Simulation summary

| formula | symmetry | case | experiment | method | remark | result |
|---|---|---|---|---|---|---|
| BaFCl | F$\bar{4}$3m, #216 | on the lattice of SrFCl | - | LDA | - | lowest optical phonon frequency at Γ (imaginary shown as negative) 181.7 1/cm |
| ZrSiO4 | F-43m | - | - | PET-OMat-S (machine-learned potential) | - | lowest optical phonon frequency at Γ (imaginary shown as negative) 50.46 1/cm |
| TiZrBa$_2$O$_6$ | Fm$\bar{3}$m, #225 | at 20 GPa | - | PBE | doubtful | lowest optical phonon frequency at Γ (imaginary shown as negative) 95.40 1/cm |
| PtCs$_2$C$_2$ | P$\bar{3}$m1, #164 | +4.5% uniaxial strain along [0001] | - | PBEsol | - | lowest optical phonon frequency at Γ (imaginary shown as negative) 28.30 1/cm; average ε$_∞$ 5.684; direction-averaged n(0) 2.384 |
| AsSbSTe$_2$ | R3m, #160 | - | - | SevenNet-0+D3(BJ) (machine-learned potential) | - | lowest optical phonon frequency at Γ (imaginary shown as negative) 35.94 1/cm |
| Al$_3$Ga$_2$As$_5$ | R3m, #160 | - | - | PBEsol | - | lowest optical phonon frequency at Γ (imaginary shown as negative) 43.70 1/cm |
| Al$_3$PAs$_2$ | I$\bar{4}$m2, #119 | - | - | PBE | - | lowest optical phonon frequency at Γ (imaginary shown as negative) 92.64 1/cm; average ε$_∞$ 8.996; direction-averaged n(0) 2.999 |
| WMgZn$_2$O$_6$ | I4/m, #87 | - | - | r²SCAN | - | lowest optical phonon frequency at Γ (imaginary shown as negative) -280.6 1/cm |
| monoclinic Ir$_{2}$PdNiSi$_{4}$ | Pm | - | - | SevenNet-0 (machine-learned potential) | doubtful: it relaxed to a cell whose proportions differ from the given one's by over 8% | lowest optical phonon frequency at Γ (imaginary shown as negative) 75.12 1/cm |
| Al$_3$Sc$_5$N$_8$ | P3m1, #156 | - | - | PET-MAD-S 1.6 (machine-learned potential) | - | lowest optical phonon frequency at Γ (imaginary shown as negative) 72.11 1/cm |
| NbBiK$_2$O$_6$ | Pmm2, #25 | - | - | MACE-MPA-0 (machine-learned potential) | - | lowest optical phonon frequency at Γ (imaginary shown as negative) -168.7 1/cm |
| SnSiGe$_2$ | P$\bar{4}$m2, #115 | -1% uniaxial strain along [100] | - | PET-MAD-S 1.6 (machine-learned potential) | - | lowest optical phonon frequency at Γ (imaginary shown as negative) 74.44 1/cm |
| MnHfSr$_2$O$_6$ | P4/mmm, #123 | - | - | MACE-MPA-0 (machine-learned potential) | not the ground state | lowest optical phonon frequency at Γ (imaginary shown as negative) -101.1 1/cm |
| L12 Co$_3$Pd | - | - | - | MACE-MPA-0 (machine-learned potential) | - | lowest optical phonon frequency at Γ (imaginary shown as negative) 92.26 1/cm |
| CdCl$_2$ (cadmium chloride) | R$\bar{3}$m, #166 | +0.75% biaxial strain in the (0001) plane | - | PET-OMat-S+D3(BJ) (machine-learned potential) | - | lowest optical phonon frequency at Γ (imaginary shown as negative) 125.2 1/cm |
| InCu$_2$AlO$_4$ | P$\bar{3}$m1, #164 | -0.8% biaxial strain in the (0001) plane | - | PBE+D3(BJ) | - | lowest optical phonon frequency at Γ (imaginary shown as negative) 35.98 1/cm |
| AlGa$_2$P$_2$As | I$\bar{4}$m2, #119 | - | - | MACE-MPA-0 (machine-learned potential) | - | lowest optical phonon frequency at Γ (imaginary shown as negative) 82.95 1/cm |
| CdO (cadmium oxide) | F$\bar{4}$3m, #216 | +0.75% biaxial strain in the (001) plane | - | LDA | - | lowest optical phonon frequency at Γ (imaginary shown as negative) 345.2 1/cm |
| coesite (silica) | C2/c, #15 | - | refractive index 1.595 (coesite, at 589 nm, mean index, natural mineral); SiO2 (amorphous): electronic permittivity 2.1 | PBEsol | - | lowest optical phonon frequency at Γ (imaginary shown as negative) 73.26 1/cm; average ε$_∞$ 2.669; direction-averaged n(0) 1.634 |
| Nb5Al2C3 | R-3m | - | - | PET-OMAD-S (machine-learned potential) | - | lowest optical phonon frequency at Γ (imaginary shown as negative) 70.84 1/cm |
| CSi$_3$O$_8$ | P3m1, #156 | - | - | PBEsol | - | lowest optical phonon frequency at Γ (imaginary shown as negative) -205.9 1/cm |
| PdMg$_2$ | P6$_2$22, #180 | - | - | MACE-MPA-0 (machine-learned potential) | - | lowest optical phonon frequency at Γ (imaginary shown as negative) 43.38 1/cm |
| HfGeO$_4$ (hafnium germanate) | Cmmm, #65 | - | - | SevenNet-l3i5 (machine-learned potential) | - | lowest optical phonon frequency at Γ (imaginary shown as negative) 136.3 1/cm |
| CuPt-ordered AlGaAs$_2$ | - | at 0.5 GPa | - | GFN1-xTB (tight binding) | - | lowest optical phonon frequency at Γ (imaginary shown as negative) 42.72 1/cm |
| GaAlN2 | P3m1 | -0.8% biaxial strain in the (11-20) plane | Al0.5Ga0.5N (alloy, P63mc): electronic permittivity 4.4 (film, in the basal plane, infrared ellipsometry) | PBE | - | lowest optical phonon frequency at Γ (imaginary shown as negative) 115.5 1/cm; average ε$_∞$ 5.159; direction-averaged n(0) 2.271 |
| Sn3Ge3N8 | Imm2 | - | - | MACE-MPA-0+D3(BJ) (machine-learned potential) | - | lowest optical phonon frequency at Γ (imaginary shown as negative) 108.1 1/cm |
| CoNi2Cu2 | R-3m | - | - | EAM (force field) | - | lowest optical phonon frequency at Γ (imaginary shown as negative) 75.53 1/cm |
| trigonal selenium | P3$_2$21, #154 | +1.6% biaxial strain in the (0001) plane, other dimensions held | - | PET-MAD-S 1.6+D3(BJ) (machine-learned potential) | doubtful: it relaxed to a cell whose proportions differ from the given one's by over 8% | lowest optical phonon frequency at Γ (imaginary shown as negative) 88.24 1/cm |
| ε-iron monosilicide | P2$_1$3, #198 | +2.4% uniaxial strain along [001] | - | PBE | - | lowest optical phonon frequency at Γ (imaginary shown as negative) 199.8 1/cm |
| HfSSe | P21/m | - | - | SevenNet-l3i5+D3(BJ) (machine-learned potential) | - | lowest optical phonon frequency at Γ (imaginary shown as negative) 59.27 1/cm |
| Ag$_6$MgCl$_8$ | Fm$\bar{3}$m, #225 | - | - | PET-OMAD-S (machine-learned potential) | - | lowest optical phonon frequency at Γ (imaginary shown as negative) 28.24 1/cm |
| LuAuSn | F-43m | at 1 GPa | - | PBE | - | lowest optical phonon frequency at Γ (imaginary shown as negative) 127.2 1/cm |